| crystal | space group | functional | remark | result | lab value |
|---|---|---|---|---|---|
| Sc₆In₂O | P4/mmm, No. 123 | r2SCAN meta-GGA | - | largest local moment 0.57 μ_B; Js 0.00 T; absolute value of the spin polarization at EF 0.00 %; E(lowest non-FM order) − E(FM) -19 meV per magnetic atom | - |
| La₄AgTe₃ | Pm3̄m, No. 221 | r2SCAN meta-GGA | - | largest local moment 0.15 μ_B; Js 0.06 T; absolute value of the spin polarization at EF 43 %; E(lowest non-FM order) − E(FM) 6 meV per magnetic atom | - |
| Mn₅Ga₂Si | I4/mmm, No. 139 | r2SCAN meta-GGA | the magnetic order is undecided | largest local moment 3.51 μ_B; Js 0.76 T; absolute value of the spin polarization at EF 21 %; E(lowest non-FM order) − E(FM) -60 meV per magnetic atom | - |
| La2NiTiO6 | R-3 | r²SCAN+U | - | largest local moment 1.69 μ_B; Js 0.00 T; E(lowest non-FM order) − E(FM) -6 meV per magnetic atom | La2NiTiO6 (P21/c): ordered moment = 2.05 μB (for Ni, 1.5 K, neutron powder diffraction) |
| LuMoO₄ | P2/c, No. 13 | r²SCAN0 | - | largest local moment 0.47 μ_B; Js 0.00 T; E(lowest non-FM order) − E(FM) -5 meV per magnetic atom | - |
| GdRu₂Al₁₀ | Cmcm, No. 63 | r2SCAN meta-GGA | - | largest local moment 7.14 μ_B; Js 0.00 T; absolute value of the spin polarization at EF 0.00 %; E(lowest non-FM order) − E(FM) -8 meV per magnetic atom | - |
| SnV₆O₁₂ | R3̄, No. 148 | r²SCAN+U | the magnetic order is undecided | largest local moment 1.36 μ_B; Js 0.61 T; absolute value of the spin polarization at EF 100 %; E(lowest non-FM order) − E(FM) 1 meV per magnetic atom | - |
| Ca₂VWO₆ | P2₁/c, No. 14 | r2SCAN meta-GGA | - | largest local moment 1.80 μ_B; Js 0.00 T; E(lowest non-FM order) − E(FM) -87 meV per magnetic atom | - |
| Cs3Mn3V4O16 | P-1 | r²SCAN+U | the magnetic order is undecided | largest local moment 3.36 μ_B; Js 0.32 T; E(lowest non-FM order) − E(FM) 0.0 meV per magnetic atom | - |
| VNiP | Pnma, No. 62 | r2SCAN meta-GGA | - | largest local moment 1.28 μ_B; Js 0.00 T; absolute value of the spin polarization at EF 0.00 %; E(lowest non-FM order) − E(FM) -39 meV per magnetic atom | - |
| MnFe₂Co₃ | P3̄m1, No. 164 | r2SCAN meta-GGA | - | largest local moment 3.26 μ_B; Js 2.36 T; absolute value of the spin polarization at EF 78 %; E(lowest non-FM order) − E(FM) 210 meV per magnetic atom | - |
| TlCa₂IrO₆ | C2/m, No. 12 | r2SCAN meta-GGA | - | largest local moment 0.77 μ_B; Js 0.00 T; E(lowest non-FM order) − E(FM) -18 meV per magnetic atom | - |
| orthorhombic NaMnO₂ | - | r²SCAN+U | - | largest local moment 3.31 μ_B; Js 0.00 T; E(lowest non-FM order) − E(FM) -75 meV per magnetic atom | NaMnO2 (C2/m): ordered moment = 2.92 μB (for Mn, neutron powder diffraction) |
| Cu₃ZnV₄O₁₄ | P1, No. 1 | r²SCANh | - | largest local moment 0.74 μ_B; Js 0.04 T; E(lowest non-FM order) − E(FM) -4 meV per magnetic atom | - |
| Gd₅Te₇ | P1̄, No. 2 | r2SCAN meta-GGA | the magnetic order is undecided | largest local moment 7.08 μ_B; Js 0.00 T; absolute value of the spin polarization at EF 0.00 %; E(lowest non-FM order) − E(FM) -3 meV per magnetic atom | - |
| MoCr5 | Cmmm | r2SCAN meta-GGA | - | largest local moment 2.56 μ_B; Js 0.02 T; absolute value of the spin polarization at EF 1 %; E(lowest non-FM order) − E(FM) -236 meV per magnetic atom | - |
| Ca₂AlTiO₅ | Ima2, No. 46 | r2SCAN meta-GGA | the magnetic order is undecided | largest local moment 0.64 μ_B; Js 0.11 T; absolute value of the spin polarization at EF 94 %; E(lowest non-FM order) − E(FM) 0.0 meV per magnetic atom | - |
| Pr₂Co₂GaC | Immm, No. 71 | r2SCAN meta-GGA | 4f moments left out | largest local moment 0.82 μ_B; Js 0.00 T; absolute value of the spin polarization at EF 0.00 %; E(lowest non-FM order) − E(FM) -22 meV per magnetic atom | - |
| La₃ZnSn₂ | Cmcm, No. 63 | r²SCAN+rVV10 | - | largest local moment 0.16 μ_B; Js 0.09 T; absolute value of the spin polarization at EF 25 %; E(lowest non-FM order) − E(FM) 4 meV per magnetic atom | - |
| MgCoF6 | R-3 | HSEsol | - | largest local moment 3.52 μ_B; Js 0.00 T; E(lowest non-FM order) − E(FM) -2 meV per magnetic atom | - |
| TiFeNi₆ | P4/mmm, No. 123 | r2SCAN meta-GGA | - | largest local moment 3.30 μ_B; Js 0.69 T; absolute value of the spin polarization at EF 69 %; E(lowest non-FM order) − E(FM) 109 meV per magnetic atom | - |
| TmMn₂ | P6₃/mmc, No. 194 | r2SCAN meta-GGA | 4f moments left out | largest local moment 3.81 μ_B; Js 0.00 T; absolute value of the spin polarization at EF 0.00 %; E(lowest non-FM order) − E(FM) -273 meV per magnetic atom | saturation moment per atom = 1.81 μB (hexagonal Laves C14, extrapolated value, magnetization) |
| Fe₂Zn | P3̄m1, No. 164 | r2SCAN meta-GGA | - | largest local moment 2.57 μ_B; Js 1.53 T; absolute value of the spin polarization at EF 30 %; E(lowest non-FM order) − E(FM) 66 meV per magnetic atom | - |
| V₂F₇ | Pbcn, No. 60 | r2SCAN meta-GGA | the magnetic order is undecided | largest local moment 1.09 μ_B; Js 0.31 T; E(lowest non-FM order) − E(FM) 0.0 meV per magnetic atom | - |
| Fe₄Ge | I4/m, No. 87 | r2SCAN meta-GGA | - | largest local moment 2.70 μ_B; Js 1.97 T; absolute value of the spin polarization at EF 34 %; E(lowest non-FM order) − E(FM) 73 meV per magnetic atom | - |
| CrNbO4 | C2/m | r²SCAN+U | - | largest local moment 2.38 μ_B; Js 0.00 T; E(lowest non-FM order) − E(FM) -2 meV per magnetic atom | - |
| Sc₂N | I4₁/amd, No. 141 | r2SCAN meta-GGA | - | largest local moment 0.15 μ_B; Js 0.18 T; absolute value of the spin polarization at EF 6 %; E(lowest non-FM order) − E(FM) 11 meV per magnetic atom | - |
| Ni₃Cu | I4/mmm, No. 139 | r2SCAN meta-GGA | - | largest local moment 0.76 μ_B; Js 0.53 T; absolute value of the spin polarization at EF 63 %; E(lowest non-FM order) − E(FM) 56 meV per magnetic atom | - |
| EuRu₂CP | Cmcm, No. 63 | r2SCAN meta-GGA | - | largest local moment 6.51 μ_B; Js 0.00 T; absolute value of the spin polarization at EF 0.00 %; E(lowest non-FM order) − E(FM) -8 meV per magnetic atom | - |
| PdAs₂O₆ | P3̄1m, No. 162 | r2SCAN meta-GGA | - | largest local moment 1.36 μ_B; Js 0.00 T; E(lowest non-FM order) − E(FM) -49 meV per magnetic atom | ordered moment = 1.92 μB (for Pd, at 5 K, by neutron diffraction, on a powder) |
| Fe₅Ni | P3̄m1, No. 164 | r2SCAN meta-GGA | - | largest local moment 2.96 μ_B; Js 2.44 T; absolute value of the spin polarization at EF 34 %; E(lowest non-FM order) − E(FM) 210 meV per magnetic atom | - |
| Hf₄CoN₂ | Cmcm, No. 63 | r2SCAN meta-GGA | the magnetic order is undecided | largest local moment 0.78 μ_B; Js 0.00 T; absolute value of the spin polarization at EF 0.00 %; E(lowest non-FM order) − E(FM) -1 meV per magnetic atom | - |